First-principles data

When Si3GeSn2 in Imm2, #44 (+0.8% uniaxial strain parallel to [001]) is calculated with SCAN, the density of states within about 0.2 eV of the Fermi level is 0.049 states/eV per atom, the energy relative to the unstrained cell is 0.549 meV/atom and the uniaxial stress, positive in tension is 0.711 GPa. When a sheet of ZrSrTe6 (in-plane ε_xx = ε_yy = -0.75%) is calculated with PBEsol, the density of states within about 0.2 eV of the Fermi level is 0.365 states/eV per atom, the energy relative to the unstrained cell is 1.690 meV/atom and the mean in-plane stress, positive in tension is -1.590 N/m. When NbScSi2 in Pmc21, #26 is calculated with r2SCAN+SOC, the density of states within about 0.2 eV of the Fermi level is 0.239 states/eV per atom. We ran PBE+D3(BJ) on CdSbSnI in Pmmn, #59 (under an applied pressure of 0.5 GPa) and found that its density of states within about 0.2 eV of the Fermi level is 0.366 states/eV per atom. We ran r²SCAN on Fe3Si in Pm-3m, #221 and found that its density of states within about 0.2 eV of the Fermi level is 0.486 states/eV per atom, its mean Fermi velocity is 4.740 10⁵ m/s, its spin polarisation near the Fermi level is -1.15 % and its largest spin moment on one atom is 2.605 μB. Experiment gives Fe3Si (Fm-3m) an ordered moment of 1.2 μB (for Fe). We ran PBE on MoAlN2 in R-3m, #166 and found that its density of states within about 0.2 eV of the Fermi level is 0.289 states/eV per atom and its mean Fermi velocity is 6.167 10⁵ m/s. When Sn4GeSi3 in Pm (-3% uniaxial strain along [010]) is calculated with r²SCAN, the density of states within about 0.2 eV of the Fermi level is 0.076 states/eV per atom. When Co2LaBaO6 in P4/mmm, #123 (AFM, alternating (001) planes) is calculated with LDA+U, the density of states within about 0.2 eV of the Fermi level is 0.271 states/eV per atom.